Comparing methods with experiment: band gap

MoSe2 (P63/mmc). Calculations give 1.06 eV with G0W0@r²SCAN, by G0W0, as the ionisation rates use it and 1.12 eV with HSE06+D3. Experiment gives 1.09 eV (indirect), 1.1 eV (2H, indirect), 1.14 eV (2H, single crystal, 300 K, photoluminescence) and 1.08 eV (2H, 300 K, photocurrent spectroscopy).

vacancy-ordered double perovskite Rb2SnCl6. Calculations give 2.44 eV with GGA-PBEsol, 5.66 eV with GW (G0W0@HSE06), 2.26 eV with DFT-LDA, 5.08 eV with GW (G0W0@PBE) and 3.89 eV with HSE. Experiment gives 4.42 eV (optical gap, powder, diffuse reflectance).

Zn2(BO3)(OH) (P21). Calculations give 7.59 eV with DD-RSH-CAM with spin-orbit coupling, 7.60 eV with DD-RSH-CAM, 3.58 eV with r²SCAN, 5.03 eV with HSE and 7.13 eV with DD-r²SCANH with spin-orbit coupling. Measurements give 5.33 eV (powder, 295 K, diffuse reflectance).

GeAs2-type SiP2. Calculations give 2.10 eV with GW (G0W0@r²SCAN), 1.55 eV with r²SCAN, 1.83 eV with HSE06@PBE, 1.87 eV with HSE and 1.01 eV with DFT-LDA. Experiment gives 1.89 eV (optical gap, 300 K, optical absorption).

AuCu3-type UAl3. Calculations give 0.00 eV with GGA-PBE and 0.00 eV with r²SCAN. Experiment gives 0 eV (a metal, no gap).

Y2Ir3Si5 (Ibam). Calculations give 0.00 eV with GGA-PBE, 0.00 eV with GGA-PBEsol, 0.00 eV with DFT-LDA and 0.00 eV with r²SCAN. Measurements give 0 eV (a metal, no gap).

Ba2CaWO6 (I4/m). Calculations give 2.84 eV with DFT-LDA, 2.90 eV with GGA-PBEsol, 2.89 eV with WC, 4.35 eV with HSE and 3.34 eV with r²SCAN. Measurements give 3.6 eV (optical gap, at room temperature, from the onset of optical absorption).

ζ′-Au5Sn. Calculations give 0.00 eV with GGA-PBE, 0.00 eV with HSE, 0.00 eV with GGA-PBEsol, 0.00 eV with r²SCAN and 0.00 eV with DFT-LDA. Experiment gives 0 eV (a metal, no gap).

SrLa4Ti4O15 (P-3c1). Calculations give 3.18 eV with r²SCAN, 5.24 eV with DD-RSH-CAM with spin-orbit coupling and 2.77 eV with GGA-PBEsol. Measurements give 3.82 eV (powder, diffuse reflectance onset).

Hg3Se2Br2 (C2/m). Calculations give 1.82 eV with r²SCAN, 1.25 eV with GGA-PBEsol, 1.09 eV with DFT-LDA, 2.48 eV with HSE and 1.49 eV with GGA-PBE. Experiment gives 2.22 eV (direct).

Pb2WO5 (C2/m). Calculations give 3.99 eV with HSE, 2.83 eV with rVV10, 3.11 eV with GGA-PBE, 3.36 eV with r²SCAN and 2.84 eV with DFT-LDA. Experiment gives 3.9 eV (optical gap, at an unstated temperature, by ultraviolet and visible reflectance, on a powder).

Li2Pd3B (P4132). Calculations give 0.00 eV with r²SCAN. Measurements give 0 eV (a metal, no gap).